{"compound": "GaInCu2Te4", "space_group": "I-4", "system": "at a pressure of 8 GPa", "method": "GGA-PBEsol", "volume [Å³ per atom]": 25}
{"compound": "hcp Sr", "space_group": "P63/mmc", "measured": "Sr (Fm-3m): volume = 56.32 Å³/atom (diffraction)", "method": "r²SCAN", "volume [Å³ per atom]": 57}
{"compound": "Ba2RuInO6", "space_group": "Fm-3m", "system": "+1% biaxial strain in the (111) plane", "measured": "unstrained Ba2RuInO6 (P-3m1): volume = 14.34 Å³/atom (diffraction)", "method": "r²SCAN", "remark": "not the ground state", "volume [Å³ per atom]": 14}
{"compound": "Si3GeSn2", "space_group": "P3m1", "method": "WC", "volume [Å³ per atom]": 25}
{"compound": "Rb2GeSeTe", "space_group": "P21/m", "method": "GGA-PBEsol", "volume [Å³ per atom]": 38}
{"compound": "Bi2Se2Te", "space_group": "I4/mmm", "measured": "Bi2Se2Te (R-3m): volume = 29.43 Å³/atom (diffraction)", "method": "HSE", "volume [Å³ per atom]": 30}
{"compound": "CdCa2Sr", "space_group": "P4mm", "method": "r²SCAN", "volume [Å³ per atom]": 38}
{"compound": "LuRbS2", "space_group": "P63/mmc", "measured": "LuRbS2 (R-3m): volume = 26.25 Å³/atom (293 K, diffraction)", "method": "HSE", "volume [Å³ per atom]": 27}
{"compound": "Cr3Si-type SnMo3", "method": "LDA", "volume [Å³ per atom]": 16}
{"compound": "PtRhRuW", "space_group": "Pmmm", "method": "PET-OMat-S (machine-learned potential)", "volume [Å³ per atom]": 15}
{"compound": "Pd2CaSiAs", "space_group": "Fmm2", "method": "r²SCAN", "volume [Å³ per atom]": 18}
{"compound": "AuAg3Nb", "space_group": "Cm", "method": "r²SCAN", "volume [Å³ per atom]": 17}
{"compound": "Na2LiZr3Rh3Sn3", "space_group": "Imm2", "method": "HISS", "volume [Å³ per atom]": 17}
{"compound": "CuCoLaCa", "space_group": "C2", "method": "HSE", "volume [Å³ per atom]": 23}
{"compound": "CdAuCs2I", "space_group": "P4/nmm", "system": "at a pressure of 6 GPa", "method": "HSEsol+SOC", "volume [Å³ per atom]": 32}
{"compound": "BiSb3O8", "space_group": "C2", "system": "(001) plane strained biaxially by +3%", "method": "GGA-PBEsol", "volume [Å³ per atom]": 13}
{"compound": "HfZrCuZn", "space_group": "P4mm", "method": "GGA-PBEsol", "volume [Å³ per atom]": 17}
{"compound": "SnCdSeTe", "space_group": "P4mm", "method": "r²SCAN", "volume [Å³ per atom]": 28}
{"compound": "AlBP2", "space_group": "P-4m2", "system": "(001) plane strained biaxially by -1%", "method": "PET-OMAD-S (machine-learned potential)", "volume [Å³ per atom]": 15}
{"compound": "GaBr", "space_group": "C2/m", "method": "LDA", "volume [Å³ per atom]": 30}
{"compound": "PbSrBa2TeS3", "space_group": "Pm", "method": "vdW-DF-cx", "volume [Å³ per atom]": 32}
{"compound": "tetradymite (Bi2Te2S)", "system": "ε_[11-20] = -1%, uniaxial", "measured": "unstrained Bi2Te2S (R-3m): volume = 32.48 Å³/atom (diffraction)", "method": "r2SCAN+rVV10", "volume [Å³ per atom]": 32}
{"compound": "Zn4HgCdSe6", "space_group": "P3m1", "method": "LDA", "volume [Å³ per atom]": 24}
{"compound": "PdCs2H6", "space_group": "Fm-3m", "method": "GGA-PBEsol", "volume [Å³ per atom]": 19}
{"compound": "Ta3In", "space_group": "P4/mmm", "system": "-1.2% biaxial strain in the (100) plane", "method": "mBEEF", "volume [Å³ per atom]": 18}
{"compound": "ZnBeGe2As4", "space_group": "I-4", "method": "HISS", "volume [Å³ per atom]": 21}
{"compound": "wurtzite ZnO", "space_group": "P63mc", "system": "-2.4% biaxial strain in the (10-10) plane", "measured": "unstrained ZnO (P63mc): volume = 11.80 Å³/atom (diffraction)", "method": "r2SCAN+D4", "volume [Å³ per atom]": 12}
{"compound": "ZrTi5Sn2", "space_group": "I4/mmm", "method": "OFR2", "volume [Å³ per atom]": 18}
{"compound": "ZnPtCoZr", "space_group": "F-43m", "method": "HSE", "volume [Å³ per atom]": 16}
{"compound": "AgCaP", "space_group": "P63/mmc", "measured": "AgCaP (P-62m): volume = 19.93 Å³/atom (diffraction)", "method": "SCAN+rVV10", "volume [Å³ per atom]": 21}
{"compound": "AlGa4ScSb6", "space_group": "P3m1", "method": "r²SCAN", "volume [Å³ per atom]": 30}
{"compound": "KRbN2F", "space_group": "C2/m", "method": "r²SCAN", "volume [Å³ per atom]": 20}